With GGA-PBE, we obtain for hexagonal CrTiN₂ (P6₃/mmc, hexagonal) (with the lattice vectors of CrMoN₂) a magnetic moment of 0.44 μB/atom.
Calculations on hexagonal Cr₄ZnSnC₂ (P6̄m2, hexagonal) (with the lattice vectors of Cr₄ZnGeC₂) with LDA yield a magnetic moment of 0.00 μB/atom.
With r²SCAN, we obtain for clinopyroxene cobalt metagermanate (FM state) a magnetic moment of 0.60 μB/atom.
Calculations on L10 NiFe with optB88-vdW yield a magnetic moment of 1.56 μB/atom. Experiment gives NiFe (alloy, Fm-3m) a saturation moment per atom of 1.64 μB (magnetic induction).
Calculations on hexagonal Zr₉W₃MoCo (P6₃/mmc, hexagonal) with GGA-PBE yield a magnetic moment of 0.00 μB/atom.
Calculations on hexagonal LaFe₃Sn₂ (P6/mmm, hexagonal) with RPBE yield a magnetic moment of 1.02 μB/atom.
Calculations on orthorhombic Fe₃Co₄PtPd₄ (Pmm2, orthorhombic) (-1.5% equibiaxial strain in (010)) with r²SCAN yield a magnetic moment of 1.54 μB/atom.
Calculations on rhombohedral CuCrAsBr (R3m, rhombohedral) with RPBE yield a magnetic moment of 0.75 μB/atom.
Calculations on tetragonal Sr₂NiTeO₆ (I4/m, tetragonal) (uniaxial [001] strain of +1%) with HSE (remark: not the ground state) yield a magnetic moment of 0.20 μB/atom.
Calculations on Mn2SbCl (P3m1) with r2SCAN+rVV10 (remark: doubtful: the cell's symmetry or starting geometry may have kept it from a lower structure) yield a magnetic moment of 2.47 μB/atom.
Calculations on CoZnO2 (P3m1) (-0.75% biaxial strain in the (0001) plane) with LDA+U (remark: not the ground state) yield a magnetic moment of 0.75 μB/atom.
With GGA-PBE, we obtain for tetragonal Mn₂GaAl₂Ge (P4mm, tetragonal) a magnetic moment of 0.65 μB/atom.
Calculations on Mn2Fe2N (Cmmm) (-2.25% uniaxial strain along [001], other dimensions held) with GGA-PBEsol (remark: doubtful) yield a magnetic moment of 1.44 μB/atom.
Calculations on trigonal HfVTiO₆ (P3m1, trigonal) (at 10 GPa) with GGA-PBE yield a magnetic moment of 0.11 μB/atom.
With LDA, we obtain for monoclinic VNbSe₄ (P2₁/c, monoclinic) a magnetic moment of 0.28 μB/atom.
With GGA-PBE, we obtain for orthorhombic CoPt₃Cu₃ (Imm2, orthorhombic) a magnetic moment of 0.31 μB/atom.